Calculated properties

At the HSE level, lorandite (TlAsS2) shows a unit-cell parameter a of 6.287 Å, a unit cell dimension b of 11.542 Å, a length of lattice vector c of 12.864 Å and a unit-cell angle β of 104.57 degrees. At the HSE level, Cs4Ge(P2Se6)2 (Pca2_1) (remark: it relaxed far from the starting structure) shows a unit-cell parameter a of 15.272 Å, a unit cell dimension b of 7.841 Å and a length of lattice vector c of 25.235 Å. Measurements on it find a = 14.327, b = 7.62, c = 24.63 Å (293 K, diffraction, on the paper's own axes).